DFT results

We ran hybrid DFT (HSE06) on the (11-20) surface of CoCu6Al (R-3m) (8.0 Å film) and found that its density of electronic states g(E) within roughly 0.2 eV on either side of the Fermi level is 0.259 states/eV per atom, its electron spin polarization in an energy window around EF is -5.03 % and its highest spin moment of any atom is 1.980 Bohr magnetons.
When Ti4AlN3 (P63/mmc) is calculated with DFT (r2SCAN), the formation energy is -1.6 eV atom⁻¹.
When Sc6As4TeS (C2/m) is calculated with DFT (PBEsol), the longitudinal sound velocity vl (polycrystalline) is 5.790 km s⁻¹, the vt (polycrystal) is 3.423 km s⁻¹ and the Debye temperature ΘD from the average sound velocity is 415.4 K.
When SnCoU (P-62m, hexagonal) is calculated with PBEsol+SOC, the net magnetization is 0.5 μB per atom. Experiment gives it a saturation moment per atom of 0.4033 μB.
We ran PBEsol+DMFT on iron at the ruthenium position (Fe_Ru) in SnRuVTi (F-43m, cubic) (1 out of 8) and found that its largest paramagnetic-state d-shell local moment at long times is 2.582 Bohr magnetons and its largest instantaneous d-shell magnetic moment is 2.939 Bohr magnetons.
We ran DFT (r2SCAN) on a neutral missing antimony atom (v_Sb) in Pt₅Mg₂Sb (Pbam, orthorhombic) (32 atoms/cell) and found that its density of electronic states g(E) within roughly 0.4 eV on either side of the Fermi level is 0.300 states/eV per atom.
We ran MACE-MPA-0 (machine-learned potential) on Co₂V₃Ta (Fmm2, orthorhombic) and found that its G_VRH is 37.62 GPa, its VRH Young's modulus is 104.9 GPa, its frequency of the highest optical mode at Γ in the computed cell is 223.1 1/cm, its mixing enthalpy with respect to I4/mcm Ta₂Co and I4/mcm V₂Co is 27.55 meV per atom, its Poisson's ratio from the Hill-averaged bulk and shear moduli is 0.394 and its longitudinal sound velocity vl (polycrystalline) is 4.806 km s⁻¹.
We ran hybrid DFT (HSE06) on a film, in (100) orientation, of SnZnCo (about 10 Å thick, orientation given in the ordered crystal's axes, with copper in place of the outermost cobalt) (remark: doubtful: a missing or small moment may come from starting with too little spin, or none) and found that its density of electronic states g(E) within roughly 0.2 eV on either side of the Fermi level is 0.385 states/eV per atom.
We ran DFT (LDA) on germanium at the arsenic position (Ge_As) in Al₂InAs₂Sb (I-4m2, tetragonal) (1 out of 10) and found that its theoretical largest Eg near the Fermi energy is 0.495 eV and its theoretical occupied-unoccupied gap is 0.000 eV.
We ran v2-sregTM on MoZr₃Si₂ (Pmc2₁, orthorhombic) and found that its density of electronic states g(E) within roughly 0.4 eV on either side of the Fermi level is 0.711 states/eV per atom.
We ran r2SCAN+rVV10 on A15 AuTi₃ and found that its density of electronic states g(E) within roughly 0.4 eV on either side of the Fermi level is 0.984 states/eV per atom.
We ran MACE-MPA-0 (machine-learned potential) on Hg₃CdSSe₃ (Amm2, orthorhombic) and found that its formation energy is -0.3 eV atom⁻¹.